DD-RSH-CAM with spin-orbit coupling predicts that W3TeS5 (space group P-62m) has a theoretical excess of the least direct gap over the band gap by DD-RSH-CAM of 0.00 eV.
As measured, TiBa2O4 (P21/c) has a formation enthalpy of -2243 kJ/mol. r2SCAN meta-GGA predicts that monoclinic TiBa₂O₄ has a formation energy of -3.30 eV per atom.
r²SCAN+rVV10 predicts that RuTeSe (space group R-3) (no spin) has a theoretical band gap of 0.44 eV.
r2SCAN meta-GGA predicts that SnRu₂La₂ (space group C2/c, no. 15) has a magnetic moment of 0.00 μB per atom.